Bi2Se3 (Pnma): calculated and measured properties

Volume
- calculated, DFT-PBE: 30.37 Å³/atom
- calculated, PET-OMat-S (machine-learned potential): 30.3 Å³/atom
- calculated, DFT (LDA): 26.45 Å³/atom
- calculated, PET-OMAD-S (machine-learned potential): 27.45 Å³/atom
- calculated, DFT (r2SCAN): 29.71 Å³/atom
- calculated, CHGNet 0.3.0+D3(BJ) (machine-learned potential): 26.23 Å³/atom
- calculated, PET-MAD-S 1.6 (machine-learned potential): 30.05 Å³/atom
- calculated, PET-OMat-S+D3(BJ) (machine-learned potential): 27.3 Å³/atom
- calculated, MACE-MPA-0+D3(BJ) (machine-learned potential): 27.91 Å³/atom
- calculated, HSE06+D3: 26.55 Å³/atom
- calculated, PBE+D3(BJ): 27.37 Å³/atom
- calculated, SevenNet-0 (machine-learned potential): 30.37 Å³/atom
- calculated, GFN1-xTB (tight binding): 25.15 Å³/atom
- calculated, DFT-PBEsol: 27.42 Å³/atom
- experiment: 28.11 Å³/atom (diffraction)